Computed values

We ran DFT (r2SCAN) on orthorhombic CaSiN$_{2}$ in #61 and found that its ε(0) is 14.8.
When cubic RhZnAs in #216 is calculated with DFT (r2SCAN), the V/N is 16.7 Å³/atom.
When trigonal K$_{2}$CaGe$_{2}$Te$_{2}$O$_{12}$ in #147 is calculated with HSE06+D3, the magnetization M is 0.00 Bohr magnetons per atom.
When cubic MgAg$_{2}$Zn in #225 is calculated with DFT (r2SCAN), the crystallographic density D$_{x}$ is 7.66 g/cm^3, the E$_{hull}$ (compound itself excluded from the hull) is 4 meV atom⁻¹, the cohesion energy is 2.36 eV per atom and the total density of states (TDOS) at E$_{F}$ is 0.25 per eV per atom.
When tetragonal RbHgCl in #129 is calculated with r2SCAN+rVV10, the V/N is 32.1 Å³/atom.
We ran DFT (r2SCAN) on tetragonal Ta$_{2}$Se in #129 and found that its magnetization M is 0.00 Bohr magnetons per atom.
We ran DFT-PBEsol on tetragonal YRh$_{2}$Si$_{2}$ in #139 and found that its direction-averaged CLTE (PBEsol, full QHA, T = 300 K) is 8.2 10⁻⁶/K and its PBEsol thermal expansion mode cancellation ratio −α$_{neg}$/α$_{pos}$ at 300 K is 0.0 %.
We ran hybrid DFT (HSE06) on rhombohedral CsLu(CO$_{3}$)$_{2}$ in #166 and found that its calculated band-gap energy is 5.93 eV.
When tetragonal Na$_{2}$Li$_{2}$Cu$_{2}$Se$_{3}$ in #107 is calculated with DD-r2SCANH with spin-orbit coupling, the calculated band-gap energy is 2.34 eV.
We ran r2SCAN+rVV10 on orthorhombic ZnC$_{8}$N$_{6}$ in #53 and found that its ΔE$_{f}$ is 0.38 eV per atom.
We ran r2SCAN+rVV10 on orthorhombic SrIrH$_{7}$ in #19 and found that its ΔE$_{f}$ is -0.45 eV per atom.
We ran hybrid DFT (HSE06) on Ruddlesden-Popper Ba$_{2}$PbO$_{4}$ in #139 and found that its V/N is 17.6 Å³/atom. Measurements on it find a volume of 17.53 Å³/atom (diffraction).
When W3BTe3 in P63/m (element: Te) is calculated with a learned potential, harmonic, on a structure that the potential relaxed and DFT didn't, the MLIP-predicted lowest ω$_{opt}$(Γ) (< 0 if imaginary) is 53 1/cm, the ω$_{max}$(Γ) (MLIP, no LO-TO splitting) is 595 1/cm, the minimum phonon frequency over cell-doubling q-points with a machine-learned interatomic potential (negative values denote imaginary frequencies) is 30 1/cm, the largest imaginary phonon frequency from a machine-learning potential (given as negative, 0 if none) is 0 1/cm, the highest phonon frequency from a machine-learned interatomic potential is 612 1/cm and the mean phonon frequency ⟨ω⟩ (MLIP) is 185 1/cm.
When orthorhombic Y$_{2}$Ga$_{3}$Ge$_{3}$ in #38 is calculated with r2SCAN+rVV10, the crystallographic density D$_{x}$ is 6.07 g/cm^3, the E$_{hull}$ (compound itself excluded from the hull) is 183 meV atom⁻¹, the cohesion energy is 4.15 eV per atom and the total density of states (TDOS) at E$_{F}$ is 0.40 per eV per atom.
When half-Heusler LiZnSb is calculated with a calculation of effective masses (r2SCAN on HSE06's structure, without spin-orbit coupling), the avg. m$_{h}$* is 0.26 mₑ, the electron density-of-states effective mass is 0.43 mₑ, the electron effective mass in the lightest direction is 0.22 mₑ, the largest principal value of the conduction-band effective mass tensor is 0.22 mₑ, the CB to CB+1 separation ΔE at the CBM k-point is 1.53 eV and the hole DOS mass is 0.98 mₑ.
We ran DFT (r2SCAN) on PaRhGa2 in Cmcm and found that its crystallographic density D$_{x}$ is 10.93 g/cm^3, its E$_{hull}$ (compound itself excluded from the hull) is 27 meV atom⁻¹, its cohesion energy is 5.07 eV per atom and its total density of states (TDOS) at E$_{F}$ is 0.36 per eV per atom.
When tetragonal LiCu$_{2}$VO$_{4}$ in #111 (temperature: 900, carriers: electrons, doping: 19) is calculated with DFT (r2SCAN), the relative contribution of polar optical phonons to electron scattering in the pure crystal at 900 K is 82 %, the deformation potential Ξ of the conduction band is 1.5 eV, the ε$_{∞}$ (AMSET input) is 7.8, the static relative permittivity supplied to AMSET is 11.5, the effective polar phonon frequency in energy units is 48 meV and the longitudinal elastic stiffness given to AMSET is 126 GPa.
We ran rev-vdW-DF2 on rhombohedral Ca$_{2}$AsI in #166 and found that its ΔE$_{f}$ is -1.49 eV per atom.
We ran DFT (r2SCAN) on tetragonal Rb$_{10}$Cu$_{7}$Hg$_{5}$Te$_{20}$ in #115 (wavelength: 555, thickness: 200) and found that its reflectance contrast between polarisations at 555 nm is 3 points.
When monoclinic GaB$_{2}$F$_{7}$ in #8 is calculated with hybrid DFT (HSE06), the calculated band-gap energy is 6.82 eV.
When tetragonal LiTh$_{3}$AsO$_{5}$ in #129 is calculated with DFT (r2SCAN), the ΔE$_{f}$ is -3.46 eV per atom.
When orthorhombic Ga$_{2}$Se$_{3}$ in #20 is calculated with hybrid DFT (HSE06), the calculated band-gap energy is 1.77 eV. Measurements on Ga2Se3 (β, Cc) find a band gap of 2.04 eV (77 K, indirect, electroabsorption).
We ran r2SCAN+rVV10 on orthorhombic AgSbSe$_{2}$ in #36 and found that its calculated band-gap energy is 0.77 eV. In the lab, AgSbSe2 (Fm-3m) shows a band gap of 0.58 eV (298 K).
We ran DFT (r2SCAN) on fluorite-type ScH$_{2}$ in #225 and found that its phonon contribution to the resistivity at T = 300 K along the best-conducting axis is 14.77 micro-ohm cm, its ρ$_{max}$/ρ$_{min}$ over crystal directions is 1.00, its ρ$_{ph}$(77 K) from Ziman's formula with r2SCAN is 1.08 micro-ohm cm, its phonon-limited temperature coefficient of resistivity α (r2SCAN, 300 K) is 0.44 % per K, its Drude mean free time of electrons at 300 K from the r2SCAN functional is 14.2 fs and its ħω_p (r²SCAN) is 4.84 eV.